## Ta4ReWMn2 [Pmm2]
r²SCAN results
avg. distance from Re to its 14 NNs: 2.915 Å

## orthorhombic ZrTi2V6Mn3 [Immm]
rev-vdW-DF2 results
average DOS within approximately ±0.4 eV of the Fermi level: 1.062 states/eV per atom

## orthorhombic TlHgCl3(010) [Pnma], 8.6 Å film
HSE results
calculated band gap Eg: 3.94 eV
observed: bulk TlHgCl3 (Pnma): band gap 2.74 eV (single crystal, 292 K, optical absorption edge)

## orthorhombic ZrRhGe [Pnma]
PET-MAD-S 1.6 (machine-learned potential) results
E_f: -1.01 eV per atom